First-principles data

At the LDA level, GeSi₅ [I4̄m2, no. 119] (pressure: 2 GPa) shows an atomic volume of 19.7 Å³/atom.

At the GGA-PBEsol level, chalcopyrite lithium gallium diselenide shows a CBM effective mass of 0.23 m_e.

At the r²SCAN level, Ga₂NAs [P3m1, no. 156] ((112̄0) in-plane biaxial strain of +1.5%) shows an atomic volume of 16.9 Å³/atom.

According to HSE06+D3, YSeI [Pmmn, no. 59] (using the YSI cell parameters) (remark: without LO-TO splitting) has a highest-frequency Γ mode without LO–TO splitting of 259 cm-1.

At the GGA-PBEsol level, lithium metagermanate (Li₂GeO₃) [P2₁2₁2₁, no. 19] shows a CBM effective mass of 0.50 m_e.

According to r²SCAN, YRhTe [F4̄3m, no. 216] ((111) in-plane biaxial strain of -2.4%) has an atomic volume of 22.3 Å³/atom.

At the HSE12 level, HfCuZn₂ [F4̄3m, no. 216] shows a lowest Γ-point phonon frequency excluding acoustic modes (imaginary reported as negative) of 146.1 cm-1.

According to PET-OMat-S (machine-learned potential), RuRh₂Pt [I4̄m2, no. 119] has an atomic volume of 14.3 Å³/atom.

At the MACE-MPA-0+D3(BJ) (machine-learned potential) level, cinnabar (HgS) [P3221] (-1.5% biaxial strain in the (10-10) plane) shows an atomic volume of 23.5 Å³/atom. As measured, unstrained HgS (P3221) has a volume of 23.55 Å³/atom (diffraction).

According to HSE06, Ti₃C₂Si [P6₃/mmc, no. 194] has a density of electronic states g(E) within roughly 0.4 eV on either side of the Fermi level of 0.253 states/eV per atom.

According to r²SCAN, AgAlSnS4 [I-4] (+1.6% biaxial strain in the (001) plane) has an a-axis lattice constant of 5.880 Å, a lattice parameter c of 9.895 Å, a ρ_calc of 3.707 g/cm³, an avg. NN distance r_NN of 2.328 Å, a shortest Sn nearest-neighbour distance of 2.418 Å and a distance from tin to the furthest atom in its first coordination sphere of 2.418 Å.

At the HSE06 level, AuRh [P6̄m2, no. 187] shows a density of electronic states g(E) within roughly 0.2 eV on either side of the Fermi level of 0.472 states/eV per atom, a degree of spin polarisation around E_F of -54.52 % and a highest spin magnetic moment among all atomic sites of 1.426 μB.